Formula & Symmetry & System & Functional & Remark & Net magnetic moment [μB per atom] & expt. \\
\hline
Cu1 Ni1 & R-3m & - & DFT (LDA) & - & 0.21 & - \\
Co1 Cu2 & P-3m1 & - & optPBE-vdW & - & 0.50 & - \\
Mn2AuC & C2/m & - & rev-vdW-DF2 & - & 1.27 & - \\
Al1 Co1 Nb1 Ni1 & F-43m & under uniaxial strain of +2% in the [111] direction & optB88-vdW & - & 0.20 & - \\
LaCoNiP2 & I-4m2 & +1% biaxial strain in the (001) plane & DFT-r2SCAN & - & 0.36 & - \\
Eu1 Mn2 P2 & P-3m1 & - & MVS & - & 2.43 & - \\
Fe2 Ga3 Ru1 & P4/mmm & - & HSEsol & doubtful: it relaxed to a cell whose proportions differ from the given one's by over 8% & 0.91 & - \\
Al1 Co4 Ti3 & Im-3m & - & DFT-PBEsol & - & 0.25 & - \\
Mo2Fe & P-3m1 & at 2.5 GPa & DFT-r2SCAN & - & 0.76 & - \\
BaIr & R-3m & - & r2SCAN+SOC & doubtful & 0.20 & - \\
Pd1 V1 & Pm-3m & - & optB88-vdW+SOC & - & 1.12 & - \\
Au1 Nd2 Si2 Zn1 & P-6m2 & external pressure of 2 GPa & WC & - & 1.23 & - \\
FeScF6 & R-3 & on the lattice of FeAuF6 & LDA+U & - & 0.62 & - \\
Ba2 Bi1 O6 Os1 & R-3 & - & DFT-HSE06 & not the ground state & 0.30 & - \\
Mn1 Na2 S4 Sn1 & I-4 & (001)-plane biaxial strain: +3% & DFT (LDA) & - & 0.00 & - \\
L12 Fe3Pt & Pm-3m & - & HSEsol & - & 2.45 & saturation moment per atom 2.15 μB \\
Co1 Ni2 Pd1 & R3m & (0001)-plane biaxial strain: -1.2% & DFT-HSE06 & - & 1.01 & - \\
Fe1 Ge1 Rh1 Ru1 & F-43m & - & DFT-r2SCAN & - & 1.15 & - \\
Ti2V4CN5 & P3m1 & on the lattice of Ti2W4CN5 & DFT-PBEsol & - & 0.17 & - \\
MnSn & P6/mmm & - & DFT-PBEsol & - & 1.06 & - \\
F3 Ni1 & Pm-3m & - & r2SCAN+SOC & - & 0.25 & - \\
ErAl2 & P6/mmm & - & PBEsol+SOC & - & 0.78 & ErAl2 (C15, Fd-3m): saturation moment per atom 2.37 μB \\
Hf2 Se4 Te2 V1 & P3m1 & keeping the Hf2SnSe4Te2 lattice & r2SCAN+rVV10 & - & 0.14 & - \\
Cr1 F6 Y1 & R-3 & (0001)-plane biaxial strain: -1.5% & DFT-PBEsol & - & 0.38 & - \\